DFT results

We ran vdW-DF2 on Heusler Pd2ZrAl and found that its cell length a is 6.606 Å. Experimentally, it has a = 6.406 Å (polycrystal, powder XRD).
We ran optB88-vdW on delafossite palladium cobaltate and found that its cell length a is 2.852 Å and its c-axis lattice parameter is 17.855 Å. As measured, it has a = 2.83, c = 17.743 Å (delafossite).
When Ag1 Br6 Cs2 Tl1 (No. 225) is calculated with LDA, the cell length a is 10.820 Å. In experiments on Ag1 Br6 Cs2 Tl1 (Fm-3m), a = 11.08 Å.
We ran vdW-DF-cx on sodium metaborate (NaBO2) (No. 167) and found that its cell length a is 11.989 Å and its c-axis lattice parameter is 6.374 Å. When it is measured, a = 11.94, c = 6.49 Å.
When BiNbO4 (Pnna) is calculated with RPBE, the cell length a is 5.912 Å, the b-axis length is 11.936 Å and the c-axis lattice parameter is 5.159 Å. Experimentally, it has a = 5.683, b = 11.717, c = 4.985 Å (diffraction, on the paper's own axes).
When orthorhombic silver sulfate is calculated with revPBE, the cell length a is 5.373 Å, the b-axis length is 11.988 Å and the c-axis lattice parameter is 15.082 Å. Measurements on it find a = 5.82 Å (oF56, on the paper's own axes).
When europium oxysulfate (Eu2O2(SO4)) (No. 15) is calculated with vdW-DF2, the cell length a is 14.143 Å, the b-axis length is 4.297 Å, the c-axis lattice parameter is 8.367 Å and the ∠(a, c) is 107.63 deg.
We ran r²SCAN on Y2Fe14B (P42/mnm) and found that its cell length a is 8.730 Å and its c-axis lattice parameter is 11.988 Å. Experimentally, it has a = 8.758, c = 12.005 Å (diffraction).
When lanthanum oxybromide (LaOBr) (No. 129) is calculated with LDA, the cell length a is 4.083 Å and the c-axis lattice parameter is 7.190 Å. In experiments on it, a = 4.162, c = 7.381 Å (tetragonal layered, powder XRD).
When CdI2-type tin diselenide is calculated with RPBE (remark: it relaxed far from the starting structure), the cell length a is 3.912 Å and the c-axis lattice parameter is 8.354 Å. As measured, SnSe2 (P-3m1) has a = 3.811 Å (CdI2 type (C6)).
When O21 Se6 Sr4 V2 (No. 43) is calculated with rVV10, the cell length a is 12.257 Å, the b-axis length is 25.229 Å and the c-axis lattice parameter is 12.846 Å. Experiment gives it a = 12.158, b = 25.161, c = 12.859 Å (296 K, diffraction, on the paper's own axes).
We ran vdW-DF2 on hcp Ru (P63/mmc) and found that its cell length a is 2.793 Å and its c-axis lattice parameter is 4.400 Å. As measured, it has a = 2.706, c = 4.281 Å (single crystal, 293 K, X-ray diffraction).